## CoCu5 (space group P4/mmm)
PET-OMat-S (machine-learned potential) results
volume: 11.6 Å³ per atom

## C15 ZrCr2 (space group Fd-3m)
OFR2 results
volume: 14.6 Å³ per atom
measured: volume 15.65 Å³/atom (diffraction)

## YSc₃Al₄Sn₄ (space group #8)
HSE06 hybrid DFT results
volume: 21.8 Å³ per atom

## FeRuRhGe (space group #216)
HSE06 hybrid DFT results
volume: 13.4 Å³ per atom

## Hg₂Zn₂Se₃Te (space group #115)
DFT (PBEsol) results
volume: 26.7 Å³ per atom

## CaAuP (space group #194)
rMS-RPBEl results
volume: 21.4 Å³ per atom
measured: volume 20.47 Å³/atom (diffraction)

## ZnLu₂O₄ (space group #227)
r2SCAN meta-GGA results
volume: 13.4 Å³ per atom

## MgYPdAg (space group #216)
r²SCAN+D3(BJ) results
volume: 19.6 Å³ per atom

## Au₃P₂ (space group #115)
DFT (PBEsol) results
volume: 17.7 Å³ per atom

## Zr₈CN (space group #225)
OFR2 results
volume: 19.1 Å³ per atom

## Ti₆Ga₂As (space group #189)
r2SCAN meta-GGA results
volume: 16.3 Å³ per atom

## zircon-type lutetium phosphate, external pressure of 8 GPa
DFT (PBEsol) results
volume: 10.9 Å³ per atom
measured: LuPO4 (I41/amd) at ambient pressure: volume 11.45 Å³/atom (diffraction)